Crystal; Symmetry; Case; Functional; Result; experimental value
B2 SiRu; -; under biaxial strain of -0.8% in the (001) plane; AM05+SOC; calculated E_gap 0.00 eV; unstrained SiRu (P213): band gap = 0.31 eV (activated resistivity)
BP; F-43m, No. 216; in the BAs lattice; DFT-PBEsol; static dielectric constant ε0 9.5; unstrained BP (F-43m): static permittivity = 11